Simulation summary

Q: What does DFT (PBE) give for perovskite barium metastannate (biaxial ε$_{∥}$ = +1.5%, (111) plane)?
A: The volume is 14.9 Å³ per atom.
In experiments on unstrained BaSnO3 (Pm-3m), the volume is 13.87 Å³/atom (diffraction).

Q: What does MACE-MPA-0 (machine-learned potential) give for HfZrN (space group Cmmm, #65) (pressure: 8 GPa)?
A: The volume is 15.3 Å³ per atom.